DFT results

Q: What does r2SCAN give for Fe<sub>2</sub>Mn<sub>2</sub>GeN<sub>5</sub> (space group C2)?
A: The formation energy from the elements is -0.30 eV per atom.

Q: What does r²SCAN+U give for VAuF<sub>7</sub> (space group P1)?
A: The volume is 15.0 A^3/atom.

Task: estimate the PBEsol+DMFT at 600 K result for CoBeSiO<sub>4</sub> (space group I2<sub>1</sub>2<sub>1</sub>2<sub>1</sub>) (double counting: following, kelvin: 600).
Answer: relative DMFT spectral weight of the magnetic ions at the poorer gap edge (taken as 0 for no gap or a gap set by a wide band) 90 % and average long-lived magnetic moment of the Co atoms from DMFT 2.9 μ_B

Q: What does r2SCAN give for W<sub>2</sub>CuLuO<sub>8</sub> (space group P-1)?
A: The formation energy from the elements is -2.44 eV per atom.

Task: estimate the PBE result for Mn<sub>3</sub>CeBa<sub>4</sub>O<sub>12</sub> (space group R-3m).
Answer: volume 14.2 A^3/atom
Measurements on it find a volume of 13.88 Å³/atom (diffraction).

Q: What does r2SCAN give for BiCaF<sub>7</sub> (space group P2<sub>1</sub>2<sub>1</sub>2)?
A: The crystal density is 4.71 g/cm3 and the cohesive energy of the solid is 3.93 eV per atom.

Task: estimate the HSE06 result for CrMnF<sub>6</sub> (space group I4/mmm).
Answer: computed band gap 3.06 eV

Task: estimate the HSE06 result for sodium lanthanum disulfide (space group Cmmm).
Answer: net spin moment 0.00 μB/atom

Task: estimate the PBE result for Ba2ZrSnO6 (space group Fm-3m).
Answer: crystal density 6.51 g/cm3, ΔE vs. competing phases -27 meV per atom and cohesive energy of the solid 5.94 eV per atom

Task: estimate the r²SCAN+D4 result for PS4 (space group P1).
Answer: crystal density 2.10 g/cm3

Task: estimate the r²SCAN+U result for Fe<sub>3</sub>CuO<sub>6</sub> (space group R3).
Answer: shear modulus μ 92 GPa and Young's modulus 240 GPa

Q: What does r2SCAN give for Li2UO4 (space group Pbam)?
A: The net spin moment is 0.00 μB/atom.

Q: What does PBE give for InNaK<sub>2</sub>P<sub>2</sub> (space group Ibam)?
A: The formation energy from the elements is -0.45 eV per atom.

Task: estimate the PBE result for MnCuF<sub>6</sub> (space group P-1).
Answer: volume magnetization μ<sub>0M</sub> 0.23 T

Task: estimate the r2SCAN result for NiMnO<sub>5</sub>S (space group Imma).
Answer: maximum local magnetic moment 4.05 μ_B, volume magnetization μ<sub>0M</sub> 0.00 T and energy change from FM to the most stable non-FM ordering -68 meV per magnetic atom

Task: estimate the r²SCAN+rVV10 result for Ba3CrTe5 (space group P63/mcm).
Answer: crystal density 6.08 g/cm3, ΔE vs. competing phases 37 meV per atom, cohesive energy of the solid 4.05 eV per atom and density of states at the Fermi level 0.21 per eV per atom

Task: estimate the r2SCAN result for CoFe2Se4 (space group Pban).
Answer: crystal density 4.71 g/cm3 and cohesive energy of the solid 3.81 eV per atom

Task: estimate the r2SCAN result for Bi<sub>2</sub>O<sub>5</sub>Se (space group Cmc2<sub>1</sub>).
Answer: formation energy from the elements -1.17 eV per atom
In the lab, Bi2O5Se (Aem2) shows a formation enthalpy of -959.49 kJ/mol (298.15 K, solution reaction calorimetry).

Q: What does PBEsol+DMFT at 600 K give for TiMnBr<sub>5</sub> (space group P-1)?
A: The proportion of states on the magnetic ions at that gap's poorer edge is 87 %.

Q: What does r²SCAN+U+rVV10 fit to orders give for brownmillerite FeMnCa<sub>2</sub>O<sub>5</sub>?
A: The spin-wave bandwidth from exchange constants fitted to magnetic orderings is 78 meV, the θ<sub>CW</sub> (fit to energies of magnetic configurations) is -574 K and the magnon velocity v<sub>m</sub> by energy-mapping analysis is 25.7 km/s.

Task: estimate the r2SCAN result for W<sub>2</sub>Ta<sub>3</sub>C<sub>4</sub> (space group P-3m1).
Answer: crystal density 15.27 g/cm3, ΔE vs. competing phases 67 meV per atom, cohesive energy of the solid 8.24 eV per atom and density of states at the Fermi level 0.36 per eV per atom

Q: What does HSEsol give for Cu<sub>2</sub>BaS<sub>2</sub> (space group I4/mmm)?
A: The computed band gap is 1.31 eV.
As measured, Cu2BaS2 (phase not stated) has a band gap of 2.3 eV.

Task: estimate the r²SCAN+rVV10 result for Rb<sub>3</sub>VO<sub>8</sub>C (space group Cm).
Answer: crystal density 3.56 g/cm3, ΔE vs. competing phases 47 meV per atom and cohesive energy of the solid 4.76 eV per atom

Q: What does DFT (HSE06) give for Mn<sub>2</sub>Mg<sub>4</sub>GeO<sub>8</sub> (space group I4/mmm) (start: HSE06)?
A: The energy gap E<sub>g</sub> of the HSE06 starting point for one-shot GW is 3.10 eV.

Task: estimate the r2SCAN result for Lu3Ni2CuAl3 (space group P-62m).
Answer: net spin moment 0.00 μB/atom

Task: estimate the BEEF-vdW result for anti-Ruddlesden-Popper Ca4Sb2O (space group I4/mmm).
Answer: crystal density 3.79 g/cm3

Q: What does r2SCAN give for Ni<sub>5</sub>Fe<sub>3</sub>Si<sub>6</sub>B<sub>2</sub> (space group P1)?
A: The formation energy from the elements is -0.27 eV per atom.

Task: estimate the PBE result for Ca2Co15Ni2 (space group R-3m).
Answer: maximum local magnetic moment 1.72 μ_B, volume magnetization μ<sub>0M</sub> 1.21 T, abs(P(E<sub>F</sub>)) 69 % and energy change from FM to the most stable non-FM ordering 232 meV per magnetic atom

Task: estimate the r2SCAN result for K<sub>3</sub>Sb<sub>3</sub>O<sub>8</sub> (space group P-3m1).
Answer: net spin moment 0.00 μB/atom

Q: What does r²SCAN+U give for K3CoO3Br (space group P63/m)?
A: The crystal density is 2.96 g/cm3 and the ΔE vs. competing phases is 44 meV per atom.

Task: estimate the HSE06 result for As<sub>2</sub>PoTe<sub>2</sub> (space group C2/m).
Answer: computed band gap 0.66 eV

Task: estimate the r²SCAN+rVV10 result for FeCuGeO<sub>4</sub> (space group Imma).
Answer: crystal density 5.86 g/cm3, ΔE vs. competing phases 111 meV per atom, cohesive energy of the solid 4.94 eV per atom and density of states at the Fermi level 0.36 per eV per atom